According to DFT (PBEsol), Ba2Cd2As2O (I4/mmm, no. 139) (on the lattice of Ba2Mg2As2O) has an average distance from each atom to its closest neighbor of 2.564 angstrom and an average distance from the Cd site to its 2 nearest neighbors of 2.201 angstrom.

At the DFT-LDA level, K2FCl (R-3m) shows an average volume per atom of 22 Å³/atom.

At the PBEsol on HSE06 bands + spin-orbit coupling level, ZnGaAsS (R3m) (+0.75% biaxial strain in the (0001) plane) shows a mean mobility of electrons over crystal directions at room temperature of 1171 cm²/(V s), a μ_n (∥ strain plane, avg., 300 K) of 1176 cm²/(V s), an electron drift mobility at room temperature, perpendicular to the strain plane of 1160 cm²/(V s), a hole mobility at room temperature averaged over x, y and z of 266.8 cm²/(V s), an in-plane averaged hole mobility μ_h (strained plane, T = 300 K) of 373.6 cm²/(V s) and an out-of-plane hole mobility at room temperature (normal to the strain plane) of 53.24 cm²/(V s).

According to DD-r2SCANH+SOC, LaLu3N2Se2F2 (Cm, no. 8) (-1% biaxial strain in the (010) plane) has a calculated energy gap of 3.1 eV.

According to DFT (PBEsol), VCrO2 (R-3m) (remark: not the ground state; without LO-TO splitting) has a highest-frequency Γ mode without LO–TO splitting of 638 cm-1.

According to HSE06 hybrid DFT, BeCd2O3 (Imm2) has a calculated energy gap of 2.0 eV.

According to PET-OMat-S (machine-learned potential), SnSiGe2 (Fmm2) (+4.5% biaxial strain in the (010) plane, other dimensions held) has a strain energy of 38.74 meV atom⁻¹ and a mean biaxial stress (tension positive) of 4.545 GPa.

At the DFT (PBEsol) level, In2ZnSnN4 (Pm) shows a bulk modulus K of 137 GPa.

At the mBEEF level, Ta2IrAl3 (P6_3/mmc, no. 194) shows an average volume per atom of 15 Å³/atom.

According to DFT (PBEsol), ordered Mg0.2Zn0.8Se0.6Te0.4 (Cm, no. 8) (-2% biaxial strain in the (001) plane) (remark: without LO-TO splitting) has a highest-frequency Γ mode without LO–TO splitting of 300 cm-1.

At the r2SCAN meta-GGA level, Ag2LuBiTe4 (P2/m, no. 10) shows an average volume per atom of 29 Å³/atom.

At the GFN1-xTB (tight binding) level, SiGe (Imm2) shows an average volume per atom of 24 Å³/atom.

At the DFT (PBEsol) level, ZrTiOSe (P-6m2) shows an electronic DOS in a window of about ±0.2 eV centered on the Fermi energy of 0.654 states/eV per atom, a G_H of 63.17 GPa, a Young's modulus (Voigt–Reuss–Hill average) of 167.0 GPa, a single-crystal elastic constant C11 of 215.1 GPa, a single-crystal elastic constant C12 of 117.7 GPa and a single-crystal elastic constant C13 of 120.1 GPa.

According to MS1, W2VS5Te (Cm) (remark: doubtful: it includes the strain energy of another functional's geometry) has a ΔH_f of -0.7 eV per atom.

At the PET-OMat-S (machine-learned potential) level, Y3PdGa2 (P4/mmm, no. 123) (remark: without LO-TO splitting) shows a highest-frequency Γ mode without LO–TO splitting of 165 cm-1.

At the DFT (PBEsol) level, LaYCN2O2 (P3m1) shows a calculated energy gap of 3.8 eV.

According to HISS+SOC, ZnZr3 (P-6m2, no. 187) (remark: without LO-TO splitting) has a highest-frequency Γ mode without LO–TO splitting of 190 cm-1.

At the MACE-MPA-0 (machine-learned potential) level, ordered In0.75Ga0.25P (P3m1, no. 156) (remark: without LO-TO splitting) shows a highest-frequency Γ mode without LO–TO splitting of 342 cm-1.

According to r2SCAN meta-GGA, D022 niobium trialuminide (-0.5% uniaxial strain along [100]) has an electronic DOS in a window of about ±0.2 eV centered on the Fermi energy of 0.146 states/eV per atom, a strain energy of 0.277 meV atom⁻¹, a uniaxial tensile stress (negative in compression) of -1.136 GPa and an average v_F of 2.996 10⁵ m/s.

At the r2SCAN meta-GGA level, germanium diselenide (GeSe2) (I-42d, no. 122) (-1.5% biaxial strain in the (110) plane) shows a softest optical mode frequency at q = 0 (negative if unstable) of 57.50 cm-1, a one-third of the trace of the high-frequency dielectric tensor of 6.595 and a n_∞ (orientational average) of 2.568. Experimentally, unstrained GeSe2 (phase not stated) has a refractive index of 2.65 (at 589 nm, least principal value).

At the DFT-LDA level, hafnium diphosphide (HfP2) (P6/mmm, no. 191) shows an average volume per atom of 15 Å³/atom.

At the DFT (PBEsol) level, ordered Hf0.75Ti0.25N (Pmm2, no. 25) shows a calculated energy gap of 0.0 eV.

According to r2SCAN meta-GGA, Y6ZnGeN8 (P-42m, no. 111) has a softest optical mode frequency at q = 0 (negative if unstable) of 88.72 cm-1, an isotropic average of the lattice thermal conductivity tensor at room temperature of 4.683 W/(m·K), a phonon thermal conductivity perpendicular to the c-axis at room temperature of 5.036 W/(m·K), a κ_L along the c axis at room temperature of 3.978 W/(m·K) and an average lattice thermal conductivity of the isotopically pure crystal at room temperature of 4.698 W/(m·K).

According to r2SCAN meta-GGA, Zr3AgZn2 (P4/mmm, no. 123) has a softest optical mode frequency at q = 0 (negative if unstable) of 80.56 cm-1.

According to DFT (PBEsol), Ba2CdTeO6 (R-3) (+2.4% biaxial strain in the (0001) plane) has an average volume per atom of 15 Å³/atom.

According to PBEsol+D3(BJ), lanthanum fluorosulfide (LaSF) (R-3m, no. 166) has an energy relative to the P4/nmm phase of 175.3 meV atom⁻¹.

According to r2SCAN meta-GGA, Sr3LaY3O9 (R3, no. 146) has an average volume per atom of 17 Å³/atom.

At the r2SCAN meta-GGA level, InAl2N3 (Cmc2_1, no. 36) shows a unit cell dimension a of 9.760 angstrom, a b lattice parameter of 5.612 angstrom, a lattice parameter c of 5.199 angstrom, a D_calc of 4.917 g/cc and an average distance from each atom to its closest neighbor of 1.935 angstrom.

According to AM05, InBiS2 (R-3m) has a G_H of 24.30 GPa, a Young's modulus (Voigt–Reuss–Hill average) of 61.54 GPa, a single-crystal elastic constant C11 of 84.54 GPa, a single-crystal elastic constant C12 of 25.12 GPa, a single-crystal elastic constant C13 of 32.81 GPa and a single-crystal elastic constant C33 of 51.89 GPa.

According to MACE-MPA-0+D3(BJ) (machine-learned potential), indium(III) bromide (InBr3) (C2/m, no. 12) has an average volume per atom of 31 Å³/atom. Experimentally, it has a volume of 30.33 Å³/atom (diffraction).

At the HSE06 hybrid DFT level, ordered TaGe0.5Si1.5 (P4mm, no. 99) shows a calculated energy gap of 0.0 eV. Experiment gives TaGe0.5Si1.5 (alloy) a band gap of 0 eV (metallic, no gap).

At the MACE-MPA-0 (machine-learned potential) level, LaPtSb (P63mc) shows a G_H of 33.10 GPa, a Young's modulus (Voigt–Reuss–Hill average) of 87.77 GPa, a single-crystal elastic constant C11 of 158.9 GPa, a single-crystal elastic constant C12 of 99.25 GPa, a single-crystal elastic constant C13 of 54.47 GPa and a single-crystal elastic constant C33 of 86.66 GPa.